{"compound": "(013) Fe13Pt3 surface", "space_group": "Amm2, #38", "method": "r2SCAN", "E_surf [J m-2]": 2.28}
{"compound": "NdMg2FeO6", "space_group": "Pc, #7", "method": "r2SCAN+U", "V/N [A^3/atom]": 10.6}
{"compound": "CrVSe2Cl2", "space_group": "Pmm2, #25", "method": "r2SCAN+rVV10", "V/N [A^3/atom]": 21.6}
{"compound": "Cs2KMnF6", "space_group": "I4/mmm, #139", "method": "the RPA on the spins' coupling (on r2SCAN+U's orbitals)", "energy of antiparallel relative to parallel spins in the random phase approximation [meV per magnetic atom]": 0.0}
{"compound": "CuMn2O5", "space_group": "C2/c, #15", "method": "r2SCAN+U", "G-modulus [GPa]": 99, "Young modulus [GPa]": 253}
{"compound": "Fe13Co3", "space_group": "P4/mmm", "method": "the RPA on formation and cohesion (on r2SCAN's orbitals)", "RPA atomization energy per atom [eV/atom]": 4.22}
{"compound": "aluminum iodide", "space_group": "C2/m, #12", "method": "r2SCAN", "net magnetic moment μ [μ_B/atom]": 0.00}
{"compound": "BaSn", "space_group": "Cmcm, #63", "method": "r2SCAN", "volumetric mass density [g/cc]": 5.32, "energy above the convex hull of competing phases [meV atom⁻¹]": -60, "cohesive energy Ec [eV/atom]": 3.49, "total DOS at the Fermi energy [per eV per atom]": 0.25}
{"compound": "Ti2NbTl", "space_group": "P4/mmm, #123", "method": "r2SCAN", "V/N [A^3/atom]": 18.5}
{"compound": "chromium(III) telluride", "space_group": "P-31c, #163", "method": "r2SCAN", "net magnetic moment μ [μ_B/atom]": 1.21, "expt.": "net moment = 0.8 μB/atom (from magnetisation measurements)"}
{"compound": "zircon-type ZrSiO4", "method": "HSE06", "elastic modulus E at the HSE06 level [GPa]": 278, "shear modulus (HSE06) [GPa]": 107, "bulk modulus K at the HSE06 level [GPa]": 226, "specific modulus [GPa cm³/g]": 59.6, "expt.": "Young's modulus = 210 GPa (zircon, ceramic, sintered, 5-15% porosity), shear modulus = 109 GPa (zircon, single crystal, 298 K, isotropic average, nonmetamict), bulk modulus = 234 GPa (zircon, single crystal, 298 K, assumed K' of 4; data considered anomalous, high-pressure X-ray diffraction)"}
{"compound": "Cu2ZnGeTeS3", "space_group": "Cm, #8", "method": "r2SCAN+rVV10", "G-modulus [GPa]": 33, "Young modulus [GPa]": 87}
{"compound": "pyrophanite (manganese titanate)", "space_group": "R-3, #148", "method": "r2SCAN+U, Reuss's bound at 300 K", "Reuss bound on the bulk modulus at T = 300 K calculated with r²SCAN+U [GPa]": 166.0, "expt.": "bulk modulus = 170 GPa"}
{"compound": "SrMg2P2", "space_group": "P-3m1, #164", "method": "r2SCAN", "volumetric mass density [g/cc]": 2.83, "energy above the convex hull of competing phases [meV atom⁻¹]": -126, "cohesive energy Ec [eV/atom]": 3.55}
{"compound": "Zr2PbC MAX phase", "method": "PBEsol", "N(EF) divided by the mean N(E) on the fuller side": 0.84, "mean DOS on the fuller side of the Fermi level [per eV per atom]": 0.52}
{"compound": "Sc2Ni2Sn", "space_group": "P4/mbm, #127", "method": "r2SCAN", "net magnetic moment μ [μ_B/atom]": 0.00}
{"compound": "ErPSe4", "space_group": "P-1, #2", "method": "r2SCAN", "remark": "4f moments left out", "net magnetic moment μ [μ_B/atom]": 0.00}
{"compound": "CdCr2Te4", "space_group": "Fd-3m, #227", "method": "r2SCAN", "volumetric mass density [g/cc]": 6.07, "energy above the convex hull of competing phases [meV atom⁻¹]": -2, "cohesive energy Ec [eV/atom]": 2.94}
{"compound": "(110) ruthenium tetraboride surface", "space_group": "Pmmn, #59", "method": "r2SCAN", "WF [eV]": 5.36}
{"compound": "SrIn2P2", "space_group": "P63/mmc, #194", "method": "G0W0 with the Wannier-Mott model (from r2SCAN)", "remark": "with the binding by the Wannier-Mott model", "computed optical energy gap from BSE on top of G0W0 [eV]": 1.03, "lowest direct exciton energy (G0W0+BSE) [eV]": 1.03}
{"compound": "(311) magnesium cobaltite surface", "space_group": "Fd-3m, #227", "system": "without spin polarization", "method": "r2SCAN", "remark": "may be polar", "E_surf [J m-2]": 2.30}
{"compound": "LaCu3Cr4O12", "space_group": "Im-3, #204", "method": "r2SCAN+U, at 300 K with vibrations", "r2SCAN+U volume at 300 K including vibrational effects [A^3/atom]": 9.91}
{"compound": "Rb2LiVS4", "space_group": "Fddd, #70", "method": "r2SCAN", "net magnetic moment μ [μ_B/atom]": 0.00}
{"compound": "Ga4SnSb2Se", "space_group": "I-42m, #121", "method": "r2SCAN+rVV10", "volumetric mass density [g/cc]": 5.44, "energy above the convex hull of competing phases [meV atom⁻¹]": 47, "cohesive energy Ec [eV/atom]": 3.21}